| formula | space group | functional | cell volume per atom [Å³/atom] | expt. |
|---|---|---|---|---|
| CsRbCd2P2 | C2/m | PBEsol | 30 | - |
| Fe$_{9}$Al$_{2}$Ga | P$\bar{3}$m1 | SevenNet-l3i5 (machine-learned potential) | 12 | - |
| CoNi$_{2}$Si$_{3}$ | P2$_{1}$/m | PET-OMat-S (machine-learned potential) | 11 | - |
| CaPd$_{4}$Ge$_{2}$ | P4$_{2}$/mnm | PET-OMat-S (machine-learned potential) | 18 | - |
| L12 TaIr$_{3}$ | - | PBEsol | 15 | volume 14.70 Å³/atom (diffraction) |
| Li$_{4}$MgZnCd$_{2}$As$_{4}$ | I$\bar{4}$2m | r²SCAN | 20 | - |
| Na2LiRhH6 | Fm-3m | LDA | 9 | - |
| RuCo$_{2}$Ni$_{3}$Cu$_{2}$ | C2/m | r²SCAN | 11 | - |